We ran PBEsol on ordered In0.6Al0.4As (R3m, no. 160) (ε_[0001] = +3%, uniaxial) and found that its mean atomic volume is 26.4 A^3/atom.

We ran MACE-MPA-0 (machine-learned potential) on Mg5CdPt4Au2 (I4/mmm, no. 139) (under 5 GPa) and found that its mean atomic volume is 16.2 A^3/atom.

We ran PBEsol on ordered Sn0.25Ge0.125Si0.625 (P3m1, no. 156) and found that its mean atomic volume is 23.6 A^3/atom.

We ran TM on MoPtAl2 (P4/mmm, no. 123) and found that its mean atomic volume is 14.5 A^3/atom.

We ran PET-OMat-S (machine-learned potential) on Li2CaI4 (C2/m, no. 12) and found that its mean atomic volume is 37.9 A^3/atom.

When Pd3Zn2Al (Cmmm) is calculated with vdW-DF-C09, the mean atomic volume is 13.9 A^3/atom.

When Ag2ZnBr4 (I-4, no. 82) is calculated with HSE06, the mean atomic volume is 31.2 A^3/atom.

When LaAl2GaN4 (Pmm2) is calculated with r²SCAN, the mean atomic volume is 12.9 A^3/atom.

As measured, NiS (P63/mmc) has a volume of 13.60 Å³/atom (diffraction). We ran PET-OMAD-S (machine-learned potential) on α-NiS (P63/mmc, no. 194) and found that its mean atomic volume is 12.7 A^3/atom.

We ran r²SCAN on Ti6AuPd (Pm-3) and found that its mean atomic volume is 16.2 A^3/atom.

We ran r²SCAN+D3(BJ)-ATM on LaGeTaO6 (P-31c, no. 163) and found that its mean atomic volume is 13.2 A^3/atom.

We ran PBEsol on LaPd3Si (P4mm, no. 99) and found that its mean atomic volume is 18.3 A^3/atom.

We ran PET-OMAD-S (machine-learned potential) on CdZn2SeTe2 (I-4m2, no. 119) and found that its mean atomic volume is 28.0 A^3/atom.

We ran LDA on ordered GaTe0.5S0.5 (R3m, no. 160) and found that its mean atomic volume is 20.9 A^3/atom.

When unstrained Ag (Fm-3m) is measured, the volume is 17.06 Å³/atom (diffraction). We ran PET-OMAD-S (machine-learned potential) on fcc Ag (+0.75% (110) biaxial strain) and found that its mean atomic volume is 16.7 A^3/atom.

We ran vdW-DF-cx on ZrMo (P4/nmm, no. 129) and found that its mean atomic volume is 18.4 A^3/atom.

Measurements on YTaO4 (P2/c) find a volume of 12.25 Å³/atom (diffraction). When M'-YTaO4 (P2/c) is calculated with SOGGA11 (remark: doubtful: this method may have relaxed the cell to another structure than the given one), the mean atomic volume is 13.3 A^3/atom.

We ran HSE06 on Y2ScPt6Pd3 (C2/m, no. 12) (-0.75% (010) biaxial strain) and found that its mean atomic volume is 16.5 A^3/atom.

We ran HSE06+D3(BJ) on HfSSe (P3m1, no. 156) (-0.8% (0001) biaxial strain) and found that its mean atomic volume is 21.9 A^3/atom.

We ran MS0 on MgSc2HfN4 (P2/m, no. 10) and found that its mean atomic volume is 11.3 A^3/atom.

When Sr3CaS4 (Pm-3m) is calculated with r²SCAN, the mean atomic volume is 26.6 A^3/atom.

We ran MACE-MPA-0 (machine-learned potential) on TbMn2B2 (I4/mmm, no. 139) (remark: not the ground state) and found that its mean atomic volume is 12.2 A^3/atom.

We ran PBEsol on ordered Ba0.75Sr0.25 (Pm-3m, no. 221) and found that its mean atomic volume is 57.4 A^3/atom.

When SrPdH6 (R-3m, no. 166) is calculated with r²SCAN, the mean atomic volume is 10.4 A^3/atom.

When Na2YBiO4 (P2/m) is calculated with HSE12, the mean atomic volume is 14.4 A^3/atom.

When SrLaAgSe3 (Cmcm) is calculated with r²SCAN+D3(BJ), the mean atomic volume is 27.1 A^3/atom.

We ran HSE06 on Pb4SnTe5 (I4/mmm, no. 139) and found that its mean atomic volume is 34.1 A^3/atom.

We ran rVV10 on Hf2PtSSe5 (P3m1, no. 156) (under 4 GPa) and found that its mean atomic volume is 22.1 A^3/atom.

We ran MACE-MPA-0 (machine-learned potential) on TaNi6Sn (P4/mmm, no. 123) and found that its mean atomic volume is 12.6 A^3/atom.

We ran MACE-MPA-0 (machine-learned potential) on chalcopyrite-type ZnSiP2 (under 2.5 GPa) and found that its mean atomic volume is 19.1 A^3/atom.

We ran PBEsol on RuNi3Al4 (Im-3m, no. 229) and found that its mean atomic volume is 12.1 A^3/atom.

We ran r²SCAN on WRuSiGe3 (Amm2, no. 38) and found that its mean atomic volume is 14.6 A^3/atom.